Simulation summary

europium dicarbide in C2/c / r2SCAN+U / average spin moment per Eu atom including induced moments 6.99 μ_B
Yb2CuGe6 in Amm2 / r2SCAN meta-GGA / ΔE_f -0.36 eV/atom
Sr2CrTiO6 in C2/m / r2SCAN+U / energy above the ground-state hull 16 meV atom⁻¹ / density 5.34 g/cc
TiRh2Pd in P4/mmm / r2SCAN meta-GGA / free-carrier plasma frequency 5.40 eV / r.m.s. Fermi speed 4.68 ×10⁵ m/s / resistivity–mean free path product (ρλ) 8.28 ×10⁻¹⁶ Ω m² / lowest plasma frequency ω_p 5.12 eV / maximum plasma frequency 5.53 eV / figure of merit ρλ along the optimal transport axis 7.89 ×10⁻¹⁶ Ω m²
C4H6N6O3 in C2/c / r2SCAN+rVV10 shifted to the HSE06 gap / absorption threshold for vertical transitions at α = 1 μm⁻¹ 3.46 eV / calculated absorption threshold measured from the band-gap energy 0.02 eV / absorption threshold for vertical transitions at α = 10 μm⁻¹ 3.50 eV / α_direct at λ = 589 nm 0.00 per μm / ideal PCE at 0.5 μm absorber thickness (direct transitions only) 1.4 %
BiCuO2 in Immm / r2SCAN meta-GGA / average Bader charge of Bi 1.88 e / average Bader charge of Cu 0.57 e / average Bader charge of O -1.22 e
Nb4Pd in C2/m / r2SCAN meta-GGA / DOS(E_F) 0.86 per eV per atom
Hf2TiN in Immm / r2SCAN meta-GGA / DOS(E_F) 0.45 per eV per atom
Ta2Te2Se in C2/m / r2SCAN+rVV10 / DOS(E_F) 0.41 per eV per atom
(C10H10N2)(C4O4) in P-1 / r2SCAN+rVV10 shifted to the HSE06 gap / refractive index at 589 nm in a direction 29° from the a axis 1.52 / n(589 nm) at 23° from c 1.95 / 589 nm refractive index along an indicatrix axis inclined at 46° to b 2.15
Cs3ScS3 in C2/m / r2SCAN+rVV10 / average Bader charge of Cs 0.79 e / average Bader charge of Sc 1.79 e / average Bader charge of S -1.39 e
La3AgAu2 in P4/mmm / r2SCAN meta-GGA / volume-normalised absorption cross-section of a small spherical particle in water over 400–700 nm 32 μm²/μm³ / volume-normalised absorption cross-section of a small spherical particle in water over 700–1350 nm 7.3 μm²/μm³
CuZn2AlTe4 in I-42m / r2SCAN+rVV10 / incompressibility 55 GPa
YHf5N6 in C2/m / r2SCAN meta-GGA / electric field gradient (EFG) V_zz at yttrium nuclei -0.63 ×10²¹ V/m² / η_Q(Y) 0.38
NaCl-type gallium telluride / r2SCAN meta-GGA / elastic modulus c11 86.5 GPa / elastic modulus c12 37.4 GPa / elastic modulus c44 22.1 GPa
BaSrGaGe in Amm2 / r2SCAN meta-GGA / ΔE_f -0.62 eV/atom
ScRh2Zn in P4/mmm / r2SCAN meta-GGA / unscreened Drude plasma frequency ħω_p 5.12 eV / lowest of the three principal unscreened plasma energies 4.79 eV / lowest plasmon excitation energy 12.49 eV / plasmonic quality factor −ε_1/ε_2 at 633 nm 0.09 / fraction of incident sunlight absorbed by an opaque specimen 44 % / T_lum (film thickness 10 nm) 29 %
La2AgIn3 in Cm / r2SCAN meta-GGA / saturation magnetisation μ_0M_s 0.028 T / spin polarisation P(E_F) 56 %
rubidium tetrathiomolybdate in Pnma / r2SCAN+rVV10 / electron effective mass m* 1.20 m_0
SrLa2Ga4 in Immm / r2SCAN meta-GGA / volume-normalised absorption cross-section of a small spherical particle in water over 400–700 nm 19 μm²/μm³ / volume-normalised absorption cross-section of a small spherical particle in water over 700–1350 nm 5.5 μm²/μm³
ZrCoC in P-62m / r2SCAN meta-GGA / d ln M/d ln V 1.28 / bulk modulus (K) 235 GPa
La5Al2Te2 in Cmce / r2SCAN+rVV10 (remark: metallic, and in good metals electrons carry most of the heat) / Pugh's ratio B/G 2.24 / compressional wave velocity 3.72 km s⁻¹ / sound velocity v_T (shear mode) 1.97 km s⁻¹ / average sound velocity 2.20 km s⁻¹ / θ_Debye 206 K / κ_ph,min 0.42 W/mK
Nb3Zn3C in Fd-3m / r2SCAN meta-GGA / real dielectric function ε_1(633 nm) 4.7 / Im(ε) at 633 nm 22
CaLaPd2Al4 in Amm2 / r2SCAN meta-GGA / ε_2 at 0.5 eV excluding the intraband (Drude) term 75 / ε_2 at 0.75 eV excluding the intraband (Drude) term 38 / ε_2 at 1 eV excluding the intraband (Drude) term 26 / ε_2 at 1.25 eV excluding the intraband (Drude) term 22 / ε_2 at 1.5 eV excluding the intraband (Drude) term 17 / ε_2 at 2 eV excluding the intraband (Drude) term 17
Sr4MgFe2O6S2 in P-4m2 / HSE06 hybrid DFT / calculated band gap E_g 3.67 eV
CsCeReN4 in P2_1/m / r2SCAN meta-GGA / non-SOC r2SCAN band gap 1.43 eV
KHS2O7 in P21/c / r2SCAN meta-GGA / n(K 3p) per atom summed over filled states 6.0 / occupied K 3p band center relative to the valence band maximum -10.29 eV / n(H 1s) per atom summed over filled states 0.4 / occupied H 1s band center relative to the valence band maximum -8.70 eV / n(S 3p) per atom summed over filled states 1.4 / occupied S 3p band center relative to the valence band maximum -6.34 eV
RbY2AgS4 in Cmcm / r2SCAN+rVV10 / volume 24.3 Å³/atom
barium oxide in P6_3/mmc / r2SCAN+rVV10 / ∂E_g/∂p 3.7 meV/GPa / calculated derivative of the band gap with respect to ln V -0.23 eV / calculated volume deformation potential of the minimum direct band gap -0.28 eV / bulk modulus (K) 63.0 GPa [experimental value: BaO (Fm-3m): bulk modulus = 72 GPa (powder)]
Sc2NbPd9 in P4/mmm / r2SCAN meta-GGA / DOS(E_F) 0.16 per eV per atom
BaCuBe2F8 in C2/m / r2SCAN meta-GGA / electron density-of-states effective mass 15 m_0 / CB effective density of states at 300 K 1.4e+21 cm^-3 / energy separation to the next conduction band of the same spin 3.83 eV / energy separation to the opposite-spin conduction band minimum 3.79 eV / effective mass of holes 15 m_0 / valence band DOS mass 13 m_0
MnCr2Se4 in C2/m / r2SCAN meta-GGA / magnetic moment per atom 0.00 μB/atom